First-principles data

As measured, CrAs (Pnma) has a volume of 15.57 Å³/atom (diffraction). With PBE+U, we obtain for CrAs [Pnma] an atomic volume of 17.9 Å^3/atom. Measurements on Cr3Ir (Pm-3n) find a volume of 12.85 Å³/atom (diffraction). Calculations on A15 Cr3Ir with vdW-DF2 yield an atomic volume of 13.7 Å^3/atom. Calculations on thenardite-type Cd2SiO4 with r2SCAN+D4 yield an atomic volume of 12.4 Å^3/atom. Calculations on BiMg2VO6 [Pnma] with BLYP yield an atomic volume of 14.1 Å^3/atom. Experimentally, U3Si (I4/mcm) has a volume of 19.77 Å³/atom (diffraction). Calculations on tetragonal U3Si with r2SCAN+D3 yield an atomic volume of 18.7 Å^3/atom. Experimentally, CeB6 (Pm-3m) has a volume of 10.16 Å³/atom (338 K, diffraction). Calculations on CeB6 [Pm-3m] with B3LYP yield an atomic volume of 10.2 Å^3/atom. Experimentally, TiPtSn (F-43m) has a volume of 19.48 Å³/atom (diffraction). Calculations on half-Heusler TiPtSn with r2SCAN meta-GGA yield an atomic volume of 19.8 Å^3/atom. In the lab, LiInS2 (Pna21) shows a volume of 22.43 Å³/atom (diffraction). Calculations on beta-NaFeO2-type LiInS2 with AM05 yield an atomic volume of 22.9 Å^3/atom. Experiment gives IrSe2 (Pnma) a volume of 19.35 Å³/atom (diffraction). Calculations on IrSe2 [Pnma] with LAK yield an atomic volume of 20.6 Å^3/atom. In the lab, OsSb2 (Pnnm) shows a volume of 21.24 Å³/atom (298 K, diffraction). Calculations on marcasite-type OsSb2 with r2SCAN+D4 yield an atomic volume of 21.5 Å^3/atom. Measurements on GaBO3 (R-3c) find a volume of 8.53 Å³/atom (100 K, diffraction). With DFT (PBE), we obtain for calcite-type GaBO3 an atomic volume of 8.9 Å^3/atom. Measurements on BaSe (Fm-3m) find a volume of 35.94 Å³/atom (diffraction). Calculations on rock-salt BaSe [Fm-3m, cubic] with vdW-DF-cx yield an atomic volume of 35.4 Å^3/atom. In the lab, ZrAg (P4/nmm) shows a volume of 19.85 Å³/atom (diffraction). With r2SCAN+rVV10, we obtain for B11 ZrAg an atomic volume of 19.8 Å^3/atom. In experiments on TiNiSn (F-43m), the volume is 17.44 Å³/atom (diffraction). With r2SCAN+D3, we obtain for half-Heusler TiNiSn an atomic volume of 16.9 Å^3/atom. Experiment gives TmPO4 (I41/amd) a volume of 11.62 Å³/atom (diffraction). With rVV10, we obtain for xenotime TmPO4 an atomic volume of 11.9 Å^3/atom. When NaVSi2O6 (C2/c) is measured, the volume is 10.67 Å³/atom (diffraction). With rVV10, we obtain for natalyite (NaVSi2O6) an atomic volume of 10.9 Å^3/atom. Experimentally, NdVO4 (I41/amd) has a volume of 14.39 Å³/atom (diffraction). Calculations on tetragonal NdVO4 with PBE+U yield an atomic volume of 14.9 Å^3/atom. Experimentally, La4FeSb2Se10 (Pbcm) has a volume of 25.19 Å³/atom (293 K, diffraction). Calculations on La4FeSb2Se10 [Pbcm, orthorhombic] with BLYP yield an atomic volume of 27.9 Å^3/atom. As measured, YCd4O(BO3)3 (Cm) has a volume of 11.94 Å³/atom (293 K, diffraction). Calculations on YCd4O(BO3)3 [Cm, monoclinic] with DFT (PBEsol) yield an atomic volume of 11.8 Å^3/atom. As measured, Er (P63/mmc) has a volume of 30.64 Å³/atom (diffraction). Calculations on hcp Er with revPBE+D3 yield an atomic volume of 29.7 Å^3/atom. Experiment gives BiCu3O2(SeO3)2Cl (Pmmn) a volume of 14.73 Å³/atom (diffraction). With r2SCAN meta-GGA, we obtain for BiCu3O2(SeO3)2Cl francisite an atomic volume of 14.8 Å^3/atom. Experimentally, Ca4Al6WO16 (I-43m) has a volume of 14.85 Å³/atom (diffraction). Calculations on Ca4Al6WO16 [I-43m, cubic] with vdW-DF3-opt2 yield an atomic volume of 15.3 Å^3/atom. As measured, FePt3 (Pm-3m) has a volume of 14.42 Å³/atom (diffraction). Calculations on isoferroplatinum (FePt3) with r2SCAN0 yield an atomic volume of 14.6 Å^3/atom. Experimentally, Bi12SiO20 (I23) has a volume of 15.63 Å³/atom (diffraction). Calculations on Bi12SiO20 [I23, cubic] with r2SCAN0 yield an atomic volume of 15.6 Å^3/atom. As measured, Li2BeF4 (R-3) has a volume of 10.82 Å³/atom (diffraction). With r2SCAN+D4, we obtain for Li2BeF4 [R-3, rhombohedral] an atomic volume of 10.6 Å^3/atom. In the lab, Fe3Al2Si3O12 (Ia-3d) shows a volume of 9.54 Å³/atom (100 K, diffraction). With PBE+D3, we obtain for almandine (Fe3Al2Si3O12) (remark: D3 may have made this false) an atomic volume of 9.6 Å^3/atom. As measured, Sn (Fd-3m) has a volume of 34.19 Å³/atom (diffraction). With BLYP, we obtain for α-Sn an atomic volume of 39.5 Å^3/atom. As measured, Nd3Te4 (I-43d) has a volume of 29.95 Å³/atom (diffraction). Calculations on Nd3Te4 [I-43d] with r2SCAN0 yield an atomic volume of 30.9 Å^3/atom. Experimentally, SbTeI (C2/m) has a volume of 34.63 Å³/atom (diffraction). With optB88-vdW, we obtain for SbTeI [C2/m, monoclinic] an atomic volume of 36.4 Å^3/atom. Measurements on BaBr2 (Pnma) find a volume of 33.90 Å³/atom (diffraction). With optB88-vdW, we obtain for orthorhombic BaBr2 an atomic volume of 33.9 Å^3/atom. With HSE06+D3, we obtain for Cr3Si-type Nb3Al an atomic volume of 16.4 Å^3/atom. As measured, NaFeO2 (Pna21) has a volume of 13.60 Å³/atom (diffraction). With vdW-DF2, we obtain for NaFeO2 [Pna21] an atomic volume of 14.2 Å^3/atom.